Computed values

As measured, MoB2 (P6/mmm) has a volume of 8.14 Å³/atom (diffraction). r2SCAN gives molybdenum diboride (space group P6_3/mmc) a volume of 9.5 Å³ per atom.